We ran HSE06 on Nb2IrPt5 (I4/mmm) and found that its calculated band gap is 0.00 eV.

We ran HSE06 on Mg3Nb2 (R-3m) and found that its calculated band gap is 0.00 eV.

When HfZr2Au (P4/mmm) is calculated with r2SCAN, the energy of formation is -0.34 eV/atom.

We ran PBEsol on Li2BaSrP2 (P-3m1) (remark: doubtful) and found that its static permittivity is 28.7.

We ran r2SCAN on TlScS2 (P63/mmc) and found that its calculated band gap is 1.21 eV. When it is measured, the band gap is 1.51 eV (optical).

When BaCaBeSb2 (Cmc21) (biaxial ε∥ = -1.6%, (100) plane) is calculated with r2SCAN, the energy relative to the unstrained cell is 3.594 meV/atom and the mean in-plane stress, positive in tension is -1.220 GPa.

When CaMnF6 (R-3m) is calculated with PBEsol, the energy of formation is -2.92 eV/atom.

We ran PBEsol on HfTi2Fe (Immm) and found that its energy of formation is -0.20 eV/atom.

We ran HSE06 on In2GaAsBi2 (I-4m2) (at the lattice parameters of In2GaAsSb2) and found that its density of states within about 0.2 eV of the Fermi level is 0.017 states/eV per atom.

We ran HISS+SOC on Ca2Si3O8 (C2/m) (on the lattice of Ca2Ge3O8) and found that its calculated band gap is 6.64 eV.

When GaAl2As3 (Immm) is calculated with WC, the density of states within about 0.2 eV of the Fermi level is 0.471 states/eV per atom.

When K2MgCl2I2 (I4/mmm) is calculated with PBE0-1/3, the calculated band gap is 6.06 eV.